According to HSE06+D3, In7GaSb8 in F-43m has a calculated band gap of 0.47 eV.
According to GW (G₀W₀@r2SCAN), BeP2 in #14 has a calculated band gap of 1.95 eV.
According to DFT-HSE06, SrGe(BO3)2 in #148 has a calculated band gap of 6.50 eV.
At the DFT-HSE06 level, tetragonal SrTiO3 shows a calculated band gap of 3.40 eV. When it is measured, the band gap is 3.26 eV (perovskite, single crystal, 3 K, optical absorption).
At the DFT-HSE06 level, Sn2Se3 in P-3m1 shows a calculated band gap of 0.00 eV.
At the DFT-r2SCAN level, ZrPtZn in #62 shows a calculated band gap of 0.00 eV.
At the r2SCAN+rVV10 level, Mg3WN4 in #31 shows a calculated band gap of 4.12 eV.
At the DD-r2SCANH with spin-orbit coupling level, Y6WO12 in #148 shows a calculated band gap of 5.37 eV.
At the DD-r2SCANH with spin-orbit coupling level, CuAlSeS in #24 shows a calculated band gap of 2.92 eV.
According to r2SCAN+rVV10, Mg2CdTeSe2 in #36 has a calculated band gap of 2.43 eV.
According to DFT-r2SCAN, Cd2ScSbO6 in #14 has a calculated band gap of 2.73 eV.
According to DFT-HSE06, OsIn32As7P24 in P2 has a calculated band gap of 1.34 eV.
According to DFT-HSE06, LaAg(CO3)2 in #26 has a calculated band gap of 4.83 eV.
According to DD-RSH-CAM with spin-orbit coupling, rhombohedral LiNbO3 in #161 has a calculated band gap of 6.01 eV. As measured, it has a band gap of 4.0 eV (trigonal).
At the DD-r2SCANH with spin-orbit coupling level, Cu2SiSe3 in #9 shows a calculated band gap of 1.32 eV.
At the r2SCAN+rVV10 level, Ac2PtTe in #194 shows a calculated band gap of 0.00 eV.
At the DFT-HSE06 level, BaAg2GeTe4 in I222 shows a calculated band gap of 0.11 eV.
At the DFT-HSE06 level, AgAlP2S6 in #5 shows a calculated band gap of 2.83 eV.
At the DFT-HSE06 level, CuGaOS in P21/c shows a calculated band gap of 1.16 eV.
According to GW (G₀W₀@r2SCAN), ZrMoO5 in #15 (start: r²SCAN) has a calculated band gap of 4.56 eV.
At the DD-r2SCANH with spin-orbit coupling level, spinel CdRh2O4 shows a calculated band gap of 2.61 eV.
At the r2SCAN+rVV10 level, Pm4HgSe3 in #139 (remark: 4f levels left out) shows a calculated band gap of 0.00 eV.
According to r2SCAN0, ZrSiO4 in I41/amd has a calculated band gap of 7.73 eV. When ZrSiO4 (I41/amd) is measured, the band gap is 6.5 eV (body-centred tetragonal, approximate).
At the an optimally tuned hybrid with spin-orbit coupling level, K2Sb4S7 in #15 shows a calculated band gap of 2.36 eV.
According to DFT-HSE06, Ag2HgSnS4 in #31 has a calculated band gap of 1.03 eV. Experiment gives Ag2HgSnS4 (Pmn21) a band gap of 1.32 eV (wurtzite-stannite).
At the G0W0 with spin-orbit coupling level, Ba2Ta2O7 in #63 shows a calculated band gap of 4.84 eV.
At the DFT-HSE06 level, ScSeS in #12 shows a calculated band gap of 1.80 eV.
At the r2SCANh level, AgZnInSe3 in #8 shows a calculated band gap of 0.96 eV.
According to DFT-HSE06, TaV15Si8O56 in R3 has a calculated band gap of 3.93 eV.
At the HSE06+D3 level, MoTe2 in #194 shows a calculated band gap of 0.88 eV. When it is measured, the band gap is 0.85 eV (ionic gate spectroscopy).
According to DD-r2SCANH with spin-orbit coupling, K2Ge2O5 in #9 has a calculated band gap of 7.12 eV.
At the DFT-r2SCAN level, Ag24CdSn7 in #44 shows a calculated band gap of 0.00 eV.